Computed values

According to TASK, orthorhombic BaZnO2 [Cmcm, No. 63] has a calculated band gap of 3.73 eV.

At the r2SCAN level, tetragonal ScCoC2 [P4/nmm, No. 129] shows a ρ_calc of 5.32 g/cm3, an energy above the convex hull of competing phases of 10 meV/atom, a crystal binding energy relative to isolated atoms of 6.33 eV/atom and a N(EF) of 0.11 per eV per atom.

As measured, Ba3In2O6 (I4/mmm) has a volume of 17.33 Å³/atom (diffraction). According to r2SCAN, orthorhombic Ba3In2O6 [Pmc21, No. 26] has a volume of 16.8 Å³ per atom.

At the PBEsol level, tetragonal LaCu4 [I-4m2, No. 119] shows a B0 of 99 GPa.

According to r2SCAN, SiTe [R3m] has a volume of 25.3 Å³ per atom.

At the r2SCAN level, hexagonal Na3Ca3AlP4 [P63mc, No. 186] shows a formation energy from the elements of -1.03 eV/atom.

According to r2SCAN, a tetragonal Y4ZnSe3(001) slab [I4/mmm, No. 139] has a surface formation energy of 0.71 J m-2.

According to r²SCAN+rVV10, an orthorhombic CsZnScSe3(010) slab [Cmcm, No. 63] (atoms: as cut) has an ionization potential (semilocal DFT) of 1.83 eV and a depth of the conduction band minimum below the vacuum level in semilocal DFT of -0.15 eV.

According to r2SCAN, monoclinic VSi23O48 [C2, No. 5] has a shear modulus of 40 GPa and a Young's modulus of 88 GPa.

According to r2SCAN, a cubic La3Ni3Sb4(310) slab [I-43d, No. 220] (treated as non-magnetic) has a surface formation energy of 0.95 J m-2.

According to HSE06, CaB2O4(I) has a magnetization M of 0.00 μB per atom.

At the r2SCAN level, a trigonal Nb7S8(10-11) slab [P3m1, No. 156] shows a surface formation energy of 0.87 J m-2.

According to vdW-DF-cx, Mg2P2Se6 [R-3] has a formation energy from the elements of -0.60 eV/atom.

According to r2SCAN, tetragonal Mn3Co4Sn [I4/mmm, No. 139] has a formation energy from the elements of -0.11 eV/atom.

According to the study of adsorption in HSE06+D4 (starting from r²SCAN's structures), an orthorhombic ordered Sr0.75Ca0.25O(201) slab [Cmmm, No. 65] has an energy change on fluorine adsorption using the HSE06 hybrid functional with Grimme's D4 dispersion of 0.738 eV.

At the r²SCANh level, rhombohedral Ga12Al4P15N [R3m, No. 160] shows a volume of 19.5 Å³ per atom.

At the r2SCAN level, monoclinic Y4PtTe [P21/m, No. 11] shows a ρ_calc of 6.67 g/cm3, an energy above the convex hull of competing phases of 42 meV/atom and a crystal binding energy relative to isolated atoms of 5.08 eV/atom.

According to r2SCAN, monoclinic CoGa7Al24N32 [Cm, No. 8] (remark: the magnetic order is undecided) has a largest local moment of 2.67 Bohr magnetons, a μ0M of 0.07 T and an energy of the lowest non-ferromagnetic order relative to the ferromagnetic state of 0.0 meV per magnetic atom.

According to r²SCAN+rVV10, cubic SrMg [Pm-3m, No. 221] has a volume of 36.5 Å³ per atom.

According to r2SCAN, rhombohedral ScZr2NbC4 [R-3m, No. 166] has a volume of 12.5 Å³ per atom.

According to the study of doping limits (r²SCAN, against HSE06's band edges), orthorhombic Lu2Te3 [Fddd, No. 70] has an E_CBM − E_pin for n-type doping of -0.96 eV and a p-type Fermi level limit above Ev of -0.08 eV.

At the r²SCANh level, BiAl7Te16O44 [P1] shows a formation energy from the elements of -1.62 eV/atom.

According to r2SCAN, G-phase Hf6Ni16Si7 has a shear modulus of 117 GPa and a Young's modulus of 296 GPa.

According to r2SCAN, orthorhombic Y3GaS6 [Cmc21, No. 36] has a shear modulus of 33 GPa and a Young's modulus of 85 GPa.